* La2Sn2O7 (space group Fd-3m, cubic): r2SCAN computed band gap 3.52 eV [measured: optical gap 3.93 eV (cubic, hydrothermal powder, 13 nm crystallites, from absorption edge, UV-vis diffuse reflectance)]
* Ru2GaGe (space group Fm-3m, cubic): r2SCAN net magnetic moment 0.00 μB per atom
* WC on 2.2 nm HfO2 and 0.4 nm SiO2, oxygen plane with 1 N, contact plane with 3 Pt: PBEsol rigid separation work of separation 4.00 J/m²
* Na2ZnS2 (space group Ibam, orthorhombic): r2SCAN+rVV10 volume 20.4 Å³ per atom
* LiAcTe2 (space group R-3m): r2SCAN+rVV10 density 6.02 g/cm³, energy above competing phases 57 meV/atom, cohesive energy 4.19 eV/atom
* Ba2Pt (space group P63/mmc, hexagonal): PBE volume 34.7 Å³ per atom
* Cs2LiYF6 (space group Fm-3m, cubic): HSE06 computed band gap 9.65 eV
* W4TcP5 (space group Amm2), (151) surface: PET-MAD adsorption energy of whole N2 by a learned potential, which relaxed the structures -0.87 eV
* HfO2: polar orthorhombic HfO2 with 1 N and 3 H added, and 1 O removed, in charge state −1, structure 1bbda4: r2SCAN energy from the start -0.45 eV
* MgZn2CdSe4-on-Ga3InAs4 stack (Ga3InAs4 strain +0.4%, cation-first sequence): r2SCAN (remark: positive if it keeps its carrier in the second material) valence band offset 1.34 eV, conduction band offset 0.0352 eV
* IrB2 (space group C2/m, monoclinic), (20-1) face: r2SCAN+rVV10 work function 5.79 eV
* Si(110) substrate coated successively with 3-plane ZnS, P and Ir: PBE electron barrier 1.24 eV, log10 of the density of mid-gap states 12.67 per eV and cm², work of separation 0.409 J/m²
* UOSe (space group P4/nmm, tetragonal): r2SCAN volume 18.0 Å³ per atom [measured: volume 17.61 Å³/atom (100 K, diffraction)]
* CaY2O4 (space group Fd-3m, cubic): r2SCAN volume 15.8 Å³ per atom
* Si: silicon with 1 F, 1 Sb and 1 Si added, structure 2b91be: r2SCAN energy from the start -1.63 eV
* KLaPtO4 (space group P-421m): r2SCAN net magnetic moment 0.00 μB per atom